Computed values

Compound  Space group  System  Method  Calculated energy band gap [eV]  experiment
orthorhombic W3CrB4  Imm2, no. 44  +1.5% uniaxial strain along [100], other dimensions held  MS-B86bl  0.00  -
rhombohedral perovskite LaAlO3  -  +3.6% shear strain between [1-100] and [11-20]  r²SCAN0  6.27  unstrained LaAlO3 (R-3c): band gap 5.6 eV (single crystal, optical measurement)
monoclinic K3CeAs2S8  P2_1/c, no. 14  on the lattice of K3CeP2S8  MVS  0.55  -
monoclinic Lu2Mo2C3  C2/m, no. 12  -0.75% biaxial strain in the (001) plane  WC  0.00  -
La3NbO7  Cmcm  -  DFT-PBEsol  2.87  La3NbO7 (phase not stated): band gap 3.9 eV (powder)
delafossite CuInO2  -  -  r²SCAN+rVV10  0.69  -
C10H10Ru  Pnma  +4.5% shear strain between [100] and [001]  HSE06+D3  5.17  -
monoclinic Cd5HgS3TeSe2  Cm, no. 8  -0.8% biaxial strain in the (001) plane  DFT-HSE06  1.06  -
hexagonal NpBr3  P6_3/m, no. 176  +2.4% biaxial strain in the (0001) plane, other dimensions held  DFT-r2SCAN  1.37  -
Ruddlesden–Popper Li2SrNb2O7  I4/mmm, no. 139  +1% biaxial strain in the (001) plane  DD-r²SCANH  3.60  -
Ag2FeCuP2O8  P-4  +3% uniaxial strain along [001]  DFT-PBEsol  0.00  -
Ga4STe5  C2/m  -  DFT-HSE06  0.00  -
monoclinic MgSn2Se3  C2/m, no. 12  Immm order  CAM-B3LYP  2.81  -
tetragonal Ce2CuRuSi2  P-4m2, no. 115  +1.5% biaxial strain in the (001) plane  DFT (LDA)  0.00  -
orthorhombic La2AgAuSn4  Amm2, no. 38  -  DFT-HSE06  0.00  -
tetragonal Nb2CoIrNi8  P-4m2, no. 115  -1.6% uniaxial strain along [100]  DFT-PBEsol  0.00  -